Calculations on Ca3ZnO4 [Cmmm] (-1.6% uniaxial strain parallel to [001]) with DFT (PBEsol) (remark: without LO-TO splitting) yield an ω_max(Γ) of 519 cm^-1.
With DFT (PBEsol), we obtain for Mg3Pt2Au [P4/mmm] an elastic stiffness coefficient c33 of 140.7 GPa, an elastic stiffness coefficient c44 of 76.41 GPa, a ν (Hill average) of 0.310, a vL (polycrystal) of 4.054 km s⁻¹, a polycrystalline transverse sound velocity of 2.127 km s⁻¹ and an elastic Debye temperature θD of 281.3 K.
Calculations on Eu4SSe2Te [Cmmm] with SevenNet-l3i5 (machine-learned potential) yield a lowest zone-center optical phonon frequency (negative if imaginary) of 52.09 cm^-1.
Calculations on Cd2B [P-3m1] (using the Mg2B cell parameters) with DFT (r2SCAN) yield a lowest zone-center optical phonon frequency (negative if imaginary) of 33.20 cm^-1.
With r2SCAN+D3(BJ), we obtain for TiSn3S6Te2 [P3m1] (-4.5% uniaxial strain parallel to [11-20]) an atomic volume of 24 Å^3/atom.
Calculations on chalcopyrite copper thiogallate [I-42d] with B3LYP yield a calculated band gap Eg of 2.4 eV. When CuGaS2 (I-42d) is measured, the band gap is 2.43 eV (chalcopyrite).
With DFT (r2SCAN), we obtain for BaLaSi2Ge2 [P-3m1] a N(E) within ~0.2 eV of EF of 0.447 states/eV per atom, an unscreened plasma energy averaged over polarisation directions of 4.538 eV, a free-carrier plasma energy in the ab plane of 5.179 eV, a free-carrier plasma energy in the c direction of 2.854 eV, a directionally averaged resistivity–mean free path product of 16.50 10⁻¹⁶ Ω m² and a ρλ perpendicular to the c-axis of 13.13 10⁻¹⁶ Ω m².
With r2SCAN+SOC, we obtain for WTi2Al [P42/mmc] a N(E) within ~0.2 eV of EF of 1.317 states/eV per atom.
Calculations on Sr2H4SeS3 [Cm] (-2% uniaxial strain parallel to [001]) with HSE06+D3(BJ) yield an atomic volume of 21 Å^3/atom.
Calculations on Mn2NiPt9 [P-3m1] ((0001) biaxial strain, ε = +0.8%) with DFT (PBEsol) yield a strain perpendicular to the (0001) plane of -0.629 %.
Calculations on Hf2NbS3Te3 [P3m1] with rVV10 yield a lowest zone-center optical phonon frequency (negative if imaginary) of 18.53 cm^-1.
Calculations on TlZnInI2Br4 [C2] with r2SCAN+D3(BJ)-ATM yield a me* of 0.86 m0.
With AM05, we obtain for TiPtSi [F-43m] a calculated band gap Eg of 0.9 eV.
Calculations on In4NAs3 [Pmm2] with rMS-RPBEl yield an atomic volume of 25 Å^3/atom.
Calculations on InCdGaF6 [P312] with DFT (r2SCAN) yield an atomic volume of 17 Å^3/atom.
With DFT (r2SCAN), we obtain for NbPtGa [F-43m] a formation energy per atom of -0.7 eV per atom.